Experiment gives PbTe (Fm-3m) a formation enthalpy of -70.6 kJ/mol (at 298 K). At the DFT-PBEsol level, PbTe [P6_3/mmc, #194] (remark: doubtful: it includes the strain energy of another functional's geometry) shows an energy of formation of -0.32 eV per atom.

At the PET-OMat-S (machine-learned potential) level, Nd2V2O7 [Fd-3m, #227] (biaxially strained by -3% in the (001) plane) shows a volume of 12.1 Å³ per atom.

According to PBE+D3(BJ), InGaSe2 [P6_3mc, #186] (remark: without LO-TO splitting) has a top optical phonon of 266 cm⁻¹.

At the HSE06@PBE level, BaSrHfZrO6 [F-43m] (+2% biaxial strain in the (001) plane) shows a calculated band gap of 5.09 eV.

At the PET-MAD-S 1.6 (machine-learned potential) level, monoclinic CoGe shows a volume of 12.9 Å³ per atom.

According to r2SCAN+rVV10, GePb2C2 [R3m, #160] has a density of states within about 0.2 eV of the Fermi level of 0.337 states/eV per atom.

At the PET-OMat-S (machine-learned potential) level, ZnAsS [Pnma] shows a bulk modulus of 42 GPa.

At the DFT-r2SCAN level, MnGeVO4 [I212121] shows a net moment of 0.00 μB per atom.